DFT results

Calculations on Se1 Te5 W3 (space group #8) with DFT-HSE06 yield a calculated energy gap of 1.35 eV.
Calculations on Si2GeSn (space group Fmm2) (at 1 GPa) with DFT-PBEsol yield a calculated energy gap of 0.00 eV.
Calculations on wurtzite CdTe (space group P63mc) with DFT-HSE06 yield a calculated energy gap of 1.56 eV. When CdTe (P63mc) is measured, the band gap is 1.47 eV (film, UV-Vis absorption).
With HLE17, we obtain for Ca2ThTe3S (space group Amm2) a calculated energy gap of 1.79 eV.